crystal & space group & system & experimental value & method & computed electronic band gap [eV] \\
\hline
beta-AlGaO3 & C2/m, monoclinic & - & AlGaO3 (alloy, R-3c): band gap = 6.45 eV (film, XPS energy-loss onset) & PBE0@PBE & 5.50 \\
hafnium zirconium niobium oxide (Hf2ZrNbO8) & P-4m2, tetragonal & - & - & DFT-PBE & 0.00 \\
alpha-GeSe & - & - & band gap = 1.08 eV (powder, optical reflectance) & HSEsol & 1.17 \\
barium strontium tantalum oxide (Ba3SrTa2O9) & P63/mmc, hexagonal & -2.4% (10-10) biaxial strain & - & DFT (r2SCAN) & 4.34 \\
ZnMgGe2O6 & Cm, monoclinic & - & - & HSE06@PBE & 2.32 \\
Pb3HfTi2O9 & Cmmm & at 8 GPa & - & HSEsol & 3.18 \\
scandium indium sulfide (ScInS3) & P3m1, trigonal & - & - & PBE0 & 3.10 \\
CdZnSeTe & R3m & - & - & HSE06@PBE & 1.46 \\